## AuZn (#51)
HSE12 results
remark: doubtful
calculated E$_{gap}$: 0.00 eV
experiment: AuZn (CsCl type, Pm-3m): band gap 0 eV (a metal, no gap)

## MgCu$_{2}$Zn$_{3}$ (#191)
DFT-r2SCAN results
ρ × λ parallel to the c axis: 8.810 10⁻¹⁶ Ω m²

## Ta$_{2}$NbC$_{2}$ (#15)
DFT-HSE06 results
calculated E$_{gap}$: 0.00 eV

## LiICl2 (P63/mmc)
GAM results
remark: without LO-TO splitting
top zone-centre optical mode: 278 cm⁻¹

## Sr$_{2}$Li$_{2}$HfSe$_{5}$ (#12)
PET-MAD-S 1.6 (machine-learned potential) results
V/N: 24.5 A^3/atom

## MoCo (#123), +2% biaxial strain in the (001) plane
DFT-r2SCAN results
V/N: 13.0 A^3/atom

## In$_{4}$Sb$_{3}$P (#8), -1% uniaxial strain along [001]
DFT-r2SCAN results
remark: without LO-TO splitting
top zone-centre optical mode: 285 cm⁻¹

## Ba$_{2}$ScO$_{4}$ (#139)
SevenNet-0 (machine-learned potential) results
softest optical mode frequency at q = 0 (negative if unstable): 76.76 cm⁻¹

## Ti$_{2}$Pb (#194)
DFT-r2SCAN results
remark: doubtful: the average over energy may be far from the value at the Fermi level itself, and can even change the other way
density of states N(E) averaged over approximately E$_{F}$ ± 0.2 eV: 0.628 states/eV per atom

## HfO$_{2}$ (#29), -3% uniaxial strain along [001]
DFT-r2SCAN results
remark: without LO-TO splitting
top zone-centre optical mode: 755 cm⁻¹
experiment: unstrained HfO2 (P21/c): highest zone-centre phonon 773 cm⁻¹ (Raman scattering)

## SbB3P2As2 (P3m1), on the lattice of AlB3P2As2
DFT-r2SCAN results
nearest-neighbor distance averaged over all atoms: 2.027 angstrom
⟨d⟩ from the Sb site to its 4 NNs: 2.587 angstrom

## Sb$_{2}$Se$_{2}$Te (#160), +2.4% uniaxial strain along [1-100]
r2SCAN+rVV10 results
calculated E$_{gap}$: 0.36 eV